Calculations on FeNiSb6 (C2/m) with r2SCAN with spin-orbit coupling yield a signed inversion gap at the r2SCAN level (positive if normal, negative if inverted) of -0.07 eV. With r2SCAN+U, we obtain for Cu2TiTa3O11 (Cc) a density ρ of 7.25 g/cc and an energy above the convex hull of competing phases of 64 meV per atom. Calculations on Ag2GeSiTe6Zn2 (P1) with r2SCAN meta-GGA yield a density ρ of 5.62 g/cc, an energy above the convex hull of competing phases of 88 meV per atom and a cohesive energy of 2.75 eV atom⁻¹. With r2SCAN+rVV10, we obtain for HfSbTa2 (Cmcm) a bulk elastic modulus of 168 GPa. With HSE06 hybrid DFT, we obtain for AlO6ScTe (P312) a theoretical bandgap energy of 5.18 eV. Calculations on BeZrO3 (R-3c) with r2SCAN meta-GGA yield a density ρ of 4.63 g/cc and an energy above the convex hull of competing phases of 145 meV per atom. Calculations on a Ca4GeN8Si3(101) slab (P-4) with r2SCAN meta-GGA (remark: may be polar) yield a surface energy σ of 1.72 J/m². Calculations on Bi2MgO4 (P42/mbc) with r2SCAN+rVV10 yield an average volume per atom of 15.8 Å³/atom. Calculations on BiCs2Rb (P63/mmc) with r2SCAN+rVV10 yield a bulk elastic modulus of 10 GPa. Calculations on Ag2LaO4 (C2/c) with r2SCAN meta-GGA yield a modulus of rigidity of 43 GPa and a Young's modulus E of 116 GPa. Calculations on HfO2 (Pca21) with HSE06 hybrid DFT yield a theoretical lowest direct bandgap of 6.33 eV and a theoretical band gap with SOC of 6.05 eV. Measurements on HfO2 (monoclinic, P21/c) find a smallest direct gap of 5.61 eV (powder, 300 K, diffuse reflectance). Measurements on HfO2 (phase not stated) find a band gap of 5.8 eV (approximate). With r2SCAN+U, we obtain for AlO9V3 (C2/c) an average volume per atom of 14.6 Å³/atom. Calculations on Zr2CoCuGe2 (I-42d) with r2SCAN meta-GGA yield an E_form of -0.62 eV atom⁻¹. With r2SCAN meta-GGA, we obtain for CoCrO3 (R-3) an average volume per atom of 9.0 Å³/atom. Calculations on MgP4Te (P21) with r2SCAN+rVV10 yield a net magnetic moment μ of 0.00 Bohr magnetons per atom. Calculations on Rb4Au3Br (P4/mmm) with a thermal average over PBEsol's bands (fitted to HSE06's, with spin-orbit coupling) yield a hole conductivity effective mass (HSE06 bands) of 0.281 m0. Calculations on ZnNiO2 (P4/mmm) (temperature: 300, grain: 20, mass of: Zn, mass: 58.7) with Boltzmann equation in r2SCAN+U, with Zn's mass set to 58.7 yield an average frequency-normalised phonon broadening at room temperature from Boltzmann transport in r2SCAN+U with a modified mass for one element of 3.04 %, a coherence fraction κ_C/κ_L at room temperature (r2SCAN+U, BTE, one element's mass changed) of 1.86 %, a τ_4ph⁻¹/τ_tot⁻¹ of heat-carrying modes (300 K, BTE, r²SCAN+U, modified mass for one element) of 12.0 % and a mean free path above which phonons carry half of the heat at room temperature (Boltzmann transport equation, r²SCAN+U, altered mass for one element) of 186.2 nm. Calculations on AlCuF5 (C2/c) with r2SCAN+U yield a bulk elastic modulus of 61 GPa. With r2SCAN+rVV10, we obtain for Ga2InN3 (Pna21) a bulk elastic modulus of 179 GPa. Calculations on B2CNdPt2 (I4/mmm) with r2SCAN meta-GGA yield a r2SCAN logarithmically averaged phonon energy ħω_log of 21.5 meV, a London magnetic penetration depth of the defect-free crystal from r2SCAN of 53 nm, a coherence length ξ of the defect-free superconductor calculated with the r2SCAN functional of 30 nm, a spread of SC gap Δ(k) over the FS, r2SCAN of 82 % and a λ_ep⟨(ħω)²⟩ with the r²SCAN functional of 1400 meV². Calculations on BeRuSi (I4mm) with r2SCAN meta-GGA yield an average volume per atom of 11.1 Å³/atom. Calculations on a P4Si2Ta(001) slab (R3m) with r2SCAN+rVV10 yield a surface energy σ of 0.16 J/m². Calculations on an antifluorite K2O(331) slab with r2SCAN meta-GGA yield a surface energy σ of 0.33 J/m². Calculations on Gd2KRbS4 (R-3m) (temperature: 300) with Boltzmann equation in PET-OMat, on a structure that the potential relaxed and DFT didn't yield an isotropic average of the lattice thermal conductivity κ_l at room temperature from MLP-based BTE calculations of 2.80 W/(m·K), a phonon thermal conductivity in the direction of highest conductivity at room temperature from Boltzmann transport calculations with an ML potential of 3.53 W/(m·K), a κ_L along the lowest-κ direction at room temperature (MLIP, BTE) of 1.36 W/(m·K), an anisotropy factor κ_lat(max)/κ_lat(min) at room temperature from the BTE with MLIP force constants of 2.59, a directionally averaged lattice thermal conductivity κ_L of the isotopically pure crystal at room temperature from the phonon BTE with an ML potential of 2.83 W/(m·K) and an average phonon linewidth-to-frequency ratio at room temperature from the Boltzmann transport equation with a machine-learned interatomic potential of 2.17 %. Calculations on As2Cu2Ge3Te2 (Imm2) with r2SCAN+rVV10 yield an intermediate principal plasma energy normalized to the largest of 0.61, a planar-surface α_s of 59 %, a T_vis (daylight, 10 nm thick film) of 36 %, a quasi-static Q_LSPR (−ε_1/ε_2) at 1064 nm of 0.00, an optical reflectance for 1064 nm light of 43 % and a reflectance difference between polarizations at 1064 nm of 7 points. Calculations on Ag2MnO3 (P41212) with r2SCAN+U yield a density ρ of 6.84 g/cc and an energy above the convex hull of competing phases of 146 meV per atom. With r2SCAN meta-GGA, we obtain for Br2CsK7 (R-3m) a r2SCAN resistivity of a square wire of width 8 nm at room temperature of 24.7 μΩ·cm. With r2SCAN meta-GGA, we obtain for cubic La2O3 an average volume per atom of 18.4 Å³/atom. In the lab, it shows a volume of 18.62 Å³/atom (diffraction). With r2SCAN+rVV10, we obtain for Cd2HgS3 (I-4m2) an average volume per atom of 25.2 Å³/atom. With r2SCAN meta-GGA, we obtain for Ca2CuP3Zn2 (P63/mmc) a net magnetic moment μ of 0.00 Bohr magnetons per atom. With r2SCAN+rVV10, we obtain for As2Li2Th (P-3m1) an average volume per atom of 22.1 Å³/atom. With r2SCAN meta-GGA, we obtain for CsIrPtTe3 (C2/m) a net magnetic moment μ of 0.00 Bohr magnetons per atom.